Calculated properties

compound & symmetry & system & functional & remark & top optical phonon [cm⁻¹] & experiment \\
\hline
TiSn₂HfO₈ & No. 2 & - & MACE-MPA-0 (machine-learned potential) & without LO-TO splitting & 746 & - \\
beta-Si₃N₄ & - & +2% uniaxial strain along [0001], other dimensions held & DFT (PBEsol) & without LO-TO splitting & 1014 & unstrained Si3N4 (P63/m): highest zone-centre phonon 1047 cm⁻¹ (Raman) \\
CsCl-type AuLi & Pm-3m & - & r2SCAN meta-GGA & without LO-TO splitting & 326 & - \\
3R-MoS₂ & - & -2% biaxial strain in the (0001) plane & PBE+D3(BJ) & without LO-TO splitting & 471 & unstrained MoS2 (P63/mmc): highest zone-centre phonon 470 cm⁻¹ (300 K, infrared reflectivity) \\
ScCuOS & No. 25 & - & r2SCAN meta-GGA & without LO-TO splitting & 465 & - \\
MoSSe & No. 186 & +2.4% biaxial strain in the (0001) plane & rev-vdW-DF2 & without LO-TO splitting & 417 & MoSSe (Janus 2H-type monolayer, P3m1): highest zone-centre phonon 441 cm⁻¹ (monolayer, 298 K, Raman) \\
tetragonal LaOCl & P4/nmm & - & DFT (PBE) & without LO-TO splitting & 448 & - \\
ZrTi₃Se₈ & No. 65 & - & MACE-MPA-0 (machine-learned potential) & without LO-TO splitting & 241 & - \\
2H-AlP & - & +2% biaxial strain in the (0001) plane & DFT (PBE) & without LO-TO splitting & 416 & - \\
MgCo3O4 & P3m1 & - & PET-OMat-S (machine-learned potential) & without LO-TO splitting & 594 & - \\
AgCl & P63mc & - & DFT (PBEsol) & without LO-TO splitting & 212 & AgCl (Fm-3m): highest zone-centre phonon 119 cm⁻¹ (25 K, far-infrared reflection) \\
GeCP₂H₅I₃ & No. 38 & - & PET-OMAD-S (machine-learned potential) & doubtful: it relaxed to a cell whose proportions differ from the given one's by over 8%; without LO-TO splitting & 3058 & - \\
tetragonal AgI & No. 129 & +3% biaxial strain in the (001) plane & PBE+D3(BJ) & without LO-TO splitting & 117 & AgI (P63mc): highest zone-centre phonon 112 cm⁻¹ (nanostructure, Raman scattering) \\
Li₂AuBi & No. 216 & - & DFT (PBEsol) & without LO-TO splitting & 290 & - \\
NiSc & No. 221 & -1.5% biaxial strain in the (001) plane & MACE-MPA-0 (machine-learned potential) & without LO-TO splitting & 178 & - \\
CSi₂ & No. 44 & - & DFT (PBEsol) & without LO-TO splitting & 747 & - \\
chalcopyrite CuGaSe2 & I-42d & -1% uniaxial strain along [001] & PBEsol+D3(BJ) & without LO-TO splitting & 258 & unstrained CuGaSe2 (I-42d): highest zone-centre phonon 257 cm⁻¹ (polarised infrared reflectivity) \\
CaCO₃ & No. 167 & at 5 GPa & DFT (PBEsol) & without LO-TO splitting & 1461 & CaCO3 (calcite, R-3c): highest zone-centre phonon 1440 cm⁻¹ (powder, film, micro-Raman) \\
AlBN₂ & No. 160 & - & r2SCAN meta-GGA & without LO-TO splitting & 1025 & - \\
InB₅N₆ & No. 189 & - & PET-OMAD-S+D3(BJ) (machine-learned potential) & without LO-TO splitting & 1525 & - \\
GaAlSb₂ & No. 115 & - & PET-MAD-S 1.6 (machine-learned potential) & without LO-TO splitting & 322 & - \\
hexagonal diamond Sn & No. 194 & -2% biaxial strain in the (11-20) plane & DFT (PBEsol) & without LO-TO splitting & 192 & unstrained Sn (beta-Sn, body-centred tetragonal, I41/amd): highest zone-centre phonon 125.1 cm⁻¹ (300 K, Raman scattering) \\
CuC₂N₂Te₂ & No. 12 & - & DFT-LDA & without LO-TO splitting & 2148 & - \\
CoNi₂Cu₂ & No. 160 & - & EAM (force field) & without LO-TO splitting & 295 & - \\